Calculated properties

Within GGA-PBEsol, Mn2Cd5Ga in Pbam, no. 55 (fixed Mn2Zn5Ga cell) is found to have a theoretical energy band gap of 0.00 eV.

Pb2HgS2Cl2 in C2/m, no. 12 was studied in rev-vdW-DF2, where its Debye temperature from elastic wave velocities equals 136.5 K and its hole effective mass m_h* harmonically averaged over directions equals 1.622 m_e.

CdO in Fm-3m (+2% biaxial strain in the (001) plane) was studied in GGA-PBEsol, where its average volume per atom equals 13.2 Å3/atom. As measured, unstrained CdO (Fm-3m) has a volume of 12.94 Å³/atom (diffraction).

Within rVV10, HfSeTe in Immm, no. 71 (under 4.5 GPa pressure) is found to have an a of 3.924 Å, a b lattice parameter of 7.369 Å, a unit-cell edge length c of 13.11 Å, a crystal density of 6.747 g cm⁻³, a mean nearest-neighbour distance of 2.596 Å and an average nearest-neighbor distance at the 4-coordinate Hf site of 2.627 Å.

Within r²SCAN, Ca2Al2O5 in Ima2 (at 8 GPa) is found to have a m_e* of 0.52 m_e.

Within DFT-LDA, Pb2ZnSeTe2 in I4/mmm is found to have a ΔE_f of -0.25 eV per atom.

Within PBEsol+DMFT, Fe2Pt2PdNi2 in C2/m, no. 12 (+1% [001] uniaxial strain) is found to have a largest long-lived d-shell local moment in the paramagnetic state of 2.572 Bohr magnetons and a largest instantaneous d-shell magnetic moment of 2.805 Bohr magnetons.

Within MACE-MPA-0 (machine-learned potential), Zr4PdPtNi2Si4 in Pm (remark: without LO-TO splitting) is found to have a top zone-centre optical mode of 318 1/cm.

Within HSE, Ag2InF5 in Cmcm, no. 63 (biaxial ε_∥ = -1%, (010) plane) is found to have a theoretical energy band gap of 2.86 eV.

Hf3Zr3S2Se10 in Cm, no. 8 was studied in rev-vdW-DF2, where its average volume per atom equals 24.6 Å3/atom.

Within HSE, Pd2Pt2Al in I4/mmm, no. 139 (+3% [100] uniaxial strain) is found to have a theoretical energy band gap of 0.00 eV.

Within SevenNet-l3i5 (machine-learned potential), BaSrGe4O6 in Amm2, no. 38 is found to have a minimum optical phonon frequency ω_min at the Γ point (imaginary modes negative) of 46.68 1/cm.

B2NP in P3m1, no. 156 was studied in rev-vdW-DF2, where its ΔE_f equals 0.05 eV per atom.

Au2SnSb in Fd-3m, no. 227 was studied in r²SCAN, where its average volume per atom equals 23.1 Å3/atom.

La4As2SbBi in P2/m, no. 10 (+1.2% [100] uniaxial strain) was studied in GGA-PBEsol, where its mean density of states in a window of roughly ±0.2 eV centred on E_F equals 0.157 states/eV per atom, its total energy per atom referenced to zero strain equals 0.905 meV per atom and its σ (uniaxial, tension positive) equals 0.805 GPa.

Within GGA-PBEsol, CdHgS2 in Pna2_1, no. 33 (remark: doubtful: the gap is so narrow that the bands may be inverted) is found to have a m_e* of 0.04 m_e.

Within PET-OMAD-S (machine-learned potential), NaIn2LaP2 in P-3m1 is found to have an average volume per atom of 22.2 Å3/atom.

Co4Ni2Pd3 in Immm, no. 71 (fixed Ir4Ni2Pd3 cell) was studied in r²SCAN, where its magnetization M equals 1.15 Bohr magnetons per atom.

SnAu2SbBi2 in Cm, no. 8 (under 4 GPa pressure) was studied in HSE (remark: doubtful: it relaxed to a cell whose proportions differ from the given one's by over 8%), where its mean density of states in a window of roughly ±0.2 eV centred on E_F equals 0.290 states/eV per atom.

CI2Se4 in Pna2_1, no. 33 (under 6 GPa pressure) was studied in HISS, where its theoretical energy band gap equals 2.26 eV.

ScHf2NbO8 in I-4m2, no. 119 was studied in mBJ, where its m_e* equals 1.44 m_e.

BaCdAsF in P4/nmm was studied in DD-RSH-CAM, where its theoretical energy band gap equals 1.91 eV.

Na2CdPbO4 in P2/m was studied in MACE-MPA-0 (machine-learned potential) (remark: without LO-TO splitting), where its top zone-centre optical mode equals 477 1/cm.

Within PET-OMat-S (machine-learned potential), Nb4TaC5 in I4/m, no. 87 is found to have an arithmetic mean of the Voigt and Reuss shear moduli of 159.1 GPa, an E_Hill of 403.6 GPa, an elastic stiffness constant C11 of 558.4 GPa, an elastic stiffness constant C12 of 175.3 GPa, an elastic stiffness constant C13 of 136.8 GPa and an elastic stiffness constant C33 of 602.0 GPa.